Calculated properties

* Ag2GaGeTe4 (I-4, no. 82): r2SCAN+rVV10 average DOS within approximately ±0.4 eV of the Fermi level 0.313 states/eV per atom
* O6ScSr2Ti (Fm-3m, no. 225): DFT (r2SCAN) average DOS within approximately ±0.4 eV of the Fermi level 0.532 states/eV per atom, G_VRH 90.61 GPa, Hill-averaged Young's modulus 228.4 GPa, elastic stiffness coefficient c11 313.8 GPa, elastic stiffness coefficient c12 81.25 GPa, elastic stiffness coefficient c44 76.63 GPa
* ordered Ta1.5Nb1.5Pt (R32, no. 155): DFT (r2SCAN) average DOS within approximately ±0.4 eV of the Fermi level 0.969 states/eV per atom
* Co2FeSi (Fm-3m): HSEsol average DOS within approximately ±0.4 eV of the Fermi level 0.113 states/eV per atom, degree of spin polarisation around EF 99.91 %, highest spin magnetic moment among all atomic sites 3.304 Bohr magnetons [experiment: ordered moment = 2.6 μB (L2_1 full Heusler, for Fe, 300 K, XMCD at L2)]
* Nb2WMoSi8 (Cmm2), neutral Si vacancy (next to 1 Mo, 1 Nb, 5 Si and 3 W), 36-atom cell: DFT (r2SCAN) average DOS within approximately ±0.4 eV of the Fermi level 0.310 states/eV per atom
* OSc4 (C2/c, no. 15), lutetium substituting for scandium (14-fold site), sublattice concentration 1/24: r2SCAN+rVV10 average DOS within approximately ±0.4 eV of the Fermi level 1.326 states/eV per atom
* Mn2Al5 (R-3m), neutral Al vacancy (14-fold site), 28-atom cell: MGGAC average DOS within approximately ±0.4 eV of the Fermi level 0.583 states/eV per atom
* Al5W (P-1, no. 2), neutral aluminum monovacancy (next to 9 Al and 3 W), 36-atom supercell: hybrid DFT (HSE06) average DOS within approximately ±0.4 eV of the Fermi level 0.140 states/eV per atom
* Cu6PtZn (P4/mmm, no. 123), neutral zinc monovacancy, 32-atom supercell: DFT (r2SCAN) average DOS within approximately ±0.4 eV of the Fermi level 0.294 states/eV per atom
* AuCo2Sn (Pmmm, no. 47), +1% biaxial strain in the (100) plane, {110} in the parent tetragonal cell: SOGGA average DOS within approximately ±0.4 eV of the Fermi level 1.069 states/eV per atom, degree of spin polarisation around EF -47.05 %, highest spin magnetic moment among all atomic sites 0.674 Bohr magnetons
* Co3Al3Si4 (Im-3m): DFT (LDA) average DOS within approximately ±0.4 eV of the Fermi level 0.290 states/eV per atom
* Ir7Ta (Fm-3m, no. 225), neutral tantalum antisite on the iridium site (next to 10 Ir and 2 Ta), 32-atom supercell: hybrid DFT (HSE06) average DOS within approximately ±0.4 eV of the Fermi level 0.559 states/eV per atom
* Au5InY4 (P4/mmm, no. 123): SCAN+rVV10 average DOS within approximately ±0.4 eV of the Fermi level 0.501 states/eV per atom
* HfNi2Si2 (I4/mmm, no. 139), lead substituting for nickel, dopant: Pb, 10%: DFT (r2SCAN) average DOS within approximately ±0.4 eV of the Fermi level 0.388 states/eV per atom
* β-W, substitutional arsenic impurity (14-fold site), sublattice concentration 1/32: DFT (PBEsol) average DOS within approximately ±0.4 eV of the Fermi level 0.478 states/eV per atom
* TiRu4NiAl2 (R-3m), neutral Ru vacancy (14-fold site), 32-atom cell: optB88-vdW average DOS within approximately ±0.4 eV of the Fermi level 0.721 states/eV per atom
* HfNiPtZn (F-43m, no. 216): DFT (PBEsol) average DOS within approximately ±0.4 eV of the Fermi level 0.596 states/eV per atom
* S6Sc5 (C2/m, no. 12): hybrid DFT (HSE06) average DOS within approximately ±0.4 eV of the Fermi level 0.337 states/eV per atom
* Ni9SbSn2 (P4/mmm, no. 123), platinum substituting for nickel (site 4 of 4), sublattice concentration 1/36: DFT (PBEsol) average DOS within approximately ±0.4 eV of the Fermi level 0.601 states/eV per atom
* In3N2As (P3m1), S substituting for N (site 1 of 2), 1 in 8: DFT (r2SCAN) average DOS within approximately ±0.4 eV of the Fermi level 0.136 states/eV per atom
* HfSe2SnTe2 (P-3m1, no. 164), vanadium substituting for hafnium, sublattice concentration 1/4: r2SCAN+rVV10 average DOS within approximately ±0.4 eV of the Fermi level 0.236 states/eV per atom, degree of spin polarisation around EF 41.91 %, highest spin magnetic moment among all atomic sites 2.009 Bohr magnetons
* La6O12Sn (R-3, no. 148): DFT (r2SCAN) average DOS within approximately ±0.4 eV of the Fermi level 1.004 states/eV per atom
* gray tin (Sn): OFR2 average DOS within approximately ±0.4 eV of the Fermi level 0.066 states/eV per atom
* MoZn4Zr (F-43m, no. 216), neutral zirconium antisite on the zinc site, 24-atom supercell: hybrid DFT (HSE06) (remark: doubtful: the average over energy may be far from the value at the Fermi level itself, and can even change the other way) average DOS within approximately ±0.4 eV of the Fermi level 0.401 states/eV per atom
* Au4In5Sn3 (I-42m, no. 121), mercury substituting for indium (site 3 of 3), dopant: Hg, 10%: WC average DOS within approximately ±0.4 eV of the Fermi level 0.344 states/eV per atom
* FeIr2 (P-3m1, no. 164), ruthenium substituting for iron, sublattice concentration 1/9: DFT (r2SCAN) average DOS within approximately ±0.4 eV of the Fermi level 0.947 states/eV per atom, degree of spin polarisation around EF 0.63 %, M_tot per cell 23.5 Bohr magnetons, highest spin magnetic moment among all atomic sites 3.065 Bohr magnetons
* Ti2TaSi6 (C222), V substituting for Ta, 1 in 4: N12 average DOS within approximately ±0.4 eV of the Fermi level 0.343 states/eV per atom
* TaNb2Rh3 (P4/mmm), Hf substituting for Ta, 1 in 4: DFT (PBEsol) average DOS within approximately ±0.4 eV of the Fermi level 0.813 states/eV per atom
* CuIn5Y (P4/mmm, no. 123): r2SCAN+D3(BJ)-ATM average DOS within approximately ±0.4 eV of the Fermi level 0.390 states/eV per atom
* Re3SnS4Te4 (R3m): AM05 average DOS within approximately ±0.4 eV of the Fermi level 0.415 states/eV per atom
* Sr2In (I4/mmm), neutral In-on-Sr antisite, 27-atom cell: DFT (r2SCAN) average DOS within approximately ±0.4 eV of the Fermi level 0.706 states/eV per atom
* Ge3Ir4MgSr2 (P-4m2, no. 115): hybrid DFT (HSE06) average DOS within approximately ±0.4 eV of the Fermi level 0.297 states/eV per atom